Computed values

formula  symmetry  case  experiment  method  result
NiAs-type chromium monoantimonide  -  -  band gap 0 eV (metallic, no gap)  DFT-r2SCAN  calculated bandgap 0.00 eV
K2NaMoF6  I4/m  -  K2NaMoF6 (Fm-3m): volume 15.36 Å³/atom (diffraction)  DFT-PBE  volume per atom 16.1 Å3/atom
Mg₃Rh  P4/mmm  -  -  DFT-r2SCAN  calculated bandgap 0.00 eV
AgAuBr₄  I4/mcm  -  -  rev-vdW-DF2  E_form -0.15 eV atom⁻¹
CoTiAs2O6  I-42d  -  -  DFT-HSE06  calculated Eg^dir 3.78 eV; mass density 4.01 g cm⁻³
Y2TeI2  R-3m  -  -  r2SCAN+rVV10  net magnetic moment μ 0.00 μB per atom
RbSrRuO₄  P4/nmm  -  -  DFT-r2SCAN  E_form -1.92 eV atom⁻¹
TlInSb₂O₈  C2  -  -  r2SCAN+rVV10  shear modulus 55 GPa; E-modulus 148 GPa
Li4MgReO6  C2  -  -  DFT-r2SCAN  maximum magnetic moment on an individual atom 0.42 μB; μ_0M_s 0.00 T; magnetic energy difference ΔE = E_other − EFM (lowest-energy other order) -4 meV per magnetic atom
BaMn₂O₈  Fddd  treated as non-magnetic  -  r2SCAN+U  calculated bandgap 2.03 eV
TcClF₃  P4̄n2  transition: Néel  -  r2SCAN fit to orders, Monte Carlo  Néel point from a spin-model fit to magnetic orders 103 K
Ba₂TiTaO₆  Fm3̄m  -  -  DFT-r2SCAN  shear modulus 101 GPa; E-modulus 254 GPa
Ti₂V₂AlC₃  P3m1  -  -  DFT-r2SCAN  mass density 4.88 g cm⁻³; formation energy ΔEcp relative to the most competing phases 4 meV atom⁻¹; cohesion energy 6.42 eV atom⁻¹; total density of states (TDOS) at EF 0.32 per eV per atom
Tc₂Be₃B  P6₃/mmc  -  -  DFT-r2SCAN  calculated bandgap 0.00 eV
MnO(OH)  Fdd2  -  MnO(OH) (monoclinic, P21/c): formation enthalpy -577 kJ/mol, or -1.5 eV/atom (298 K)  r2SCAN+U  E_form -1.69 eV atom⁻¹
Cs₃Cd₂F₇  P2₁/m  -  -  r2SCAN+rVV10  volume per atom 20.2 Å3/atom
TlCa₂LuO₅  Cmc2₁  -  -  DFT-r2SCAN  volume per atom 13.8 Å3/atom
Rb₂CrO₃  C2/m  -  -  r2SCAN+U  net magnetic moment μ 0.00 μB per atom
Sc₃Ti₂Sn₃  P6₃/mcm  -  -  DFT-r2SCAN  maximum magnetic moment on an individual atom 1.04 μB; μ_0M_s 0.20 T; spin polarization ratio at the Fermi energy (absolute value) 7 %; magnetic energy difference ΔE = E_other − EFM (lowest-energy other order) 23 meV per magnetic atom
Ni₂Si (dinickel silicide)  I4/mmm  -  Ni2Si (δ, orthorhombic, Pnma): formation enthalpy -33.6 kcal/mol, or -0.486 eV/atom  DFT-r2SCAN  E_form -0.41 eV atom⁻¹
KAc₂CuSe₄  Cmcm  -  -  r2SCAN+rVV10  volume per atom 30.6 Å3/atom
CaFe3Tc4O12  Im-3  -  -  DFT-r2SCAN  E_form -1.70 eV atom⁻¹
MgAl₂Se₄  R3̄m  -  -  a fit to the RPA's screening (on r2SCAN's bands)  range-separation parameter of the model dielectric function 1.19 Å⁻¹
Cs₂TaOF₅  I4mm  -  -  r2SCAN+rVV10  mass density 4.97 g cm⁻³; formation energy ΔEcp relative to the most competing phases 31 meV atom⁻¹; cohesion energy 5.26 eV atom⁻¹